Computed values

| Formula | Symmetry | System | Method | Calculated electronic band gap [eV] | measured |
|---|---|---|---|---|---|
| ordered InGa₀.₅Al₀.₅O₃ | P6̄m2, #187 | +0.8% uniaxial strain along [0001] | DFT-LDA | 1.48 | - |
| ZrFe₂BaO₆ | P4/mmm, #123 | - | DFT-LDA | 0.00 | - |
| Ta3VO10 | Pm | +2% biaxial strain in the (001) plane, other dimensions held | PBE0 | 3.54 | - |
| ScYSi₂O₇ | C2, #5 | +5.4% shear strain between [010] and [100] | GW (G0W0@PBE) | 7.55 | - |
| ReTa | Cmmm, #65 | +1% uniaxial strain along [010] | DFT (PBE) | 0.00 | - |
| Ge₂SiN₄ | Cc, #9 | -3% uniaxial strain along [010] | DFT-LDA | 2.70 | - |
| AlGe2TaO6 | P4/mmm | - | HSE06@PBE | 2.40 | - |
| Bi₃GaIn₂ | P3m1, #156 | - | SCAN | 0.00 | - |
| paraelectric NbLiO₃ | R3̄c, #167 | +1% biaxial strain in the (0001) plane, other dimensions held | HSE06@PBE | 4.38 | unstrained NbLiO3 (R3c): band gap 4.0 eV (approximate) |
| GaP | R3̄m, #166 | +0.5% biaxial strain in the (11-20) plane | HSE06 hybrid DFT | 1.41 | unstrained GaP (zincblende, F-43m): band gap 2.3 eV (300 K) |
| W₇Ta | P2/m, #10 | -1.5% uniaxial strain along [001] | DFT-LDA | 0.00 | - |
| Zr₂LaNaO₆ | P4/mmm, #123 | at 2 GPa | HSE06@PBE | 5.01 | - |
| ilmenite-type TiMgO₃ | - | - | HSEsol | 5.14 | band gap 3.7 eV (geikielite) |
| Sn3Si3P8 | P-6 | at 1 GPa | r2SCAN meta-GGA | 0.00 | - |
| NaNO₂ | Imm2, #44 | +1.6% uniaxial strain along [001], other dimensions held | GLLB-SC | 4.56 | unstrained NaNO2 (Imm2): optical gap 3.22 eV (77 K, optical absorption onset) |
| InScB₂O₆ | R3̄, #148 | - | DFT (PBE) | 4.16 | - |
| hexagonal NiSe | - | - | HSE06 hybrid DFT | 0.00 | - |
| gamma-Li₃PO₄ | - | -1% biaxial strain in the (001) plane | PBEsol+D3 | 5.90 | unstrained Li3PO4 (Pnma): optical gap 8.37 eV (single crystal, 78 K, optical absorption edge at K = 100 cm-1) |
| Ti2Zn3Sb4 | P-43m | at 1 GPa | DFT (PBEsol) | 0.00 | - |
| AlGaBN₃ | P3m1, #156 | - | HSE06@PBE | 4.16 | - |
| HfSiCN | R3m, #160 | - | DFT (PBEsol) | 0.00 | - |
| MnCdSSe | P3m1, #156 | spins ferromagnetic | vdW-DF-C09 | 0.20 | - |
| GaS | R3̄m, #166 | -2.4% biaxial strain in the (0001) plane | DFT-LDA | 1.50 | GaS (3-layer polytype, R-3m): band gap 2.55 eV (film, room-temperature photoluminescence) |
| Cu4In3AlO8 | P2/m | - | WC | 0.52 | - |
| HfO2 | P42/nmc | +1.6% uniaxial strain along [100] | B3LYP | 6.54 | unstrained HfO2 (P21/c): band gap 5.9 eV |
| chalcopyrite MgSiP₂ | - | - | HSE06@PBE | 1.93 | band gap 2.2 eV |
| ordered LiTa₀.₅Nb₀.₅O₃ | R3̄, #148 | at 8 GPa | HSE06@PBE | 4.87 | - |
| Mg3SeTe2 | P3m1 | - | GW (G0W0@LDA) | 3.00 | - |
| Sn₃STe₂ | P3̄m1, #164 | +2% uniaxial strain along [0001], other dimensions held | DFT (PBEsol) | 0.00 | - |
| Na2AgInP2 | P-4m2 | - | PW91 | 0.00 | - |
| WHf₄C₅ | R3̄m, #166 | - | RPBE | 0.00 | - |
| NaBrF | I4/mmm | - | DFT (PBEsol) | 0.65 | - |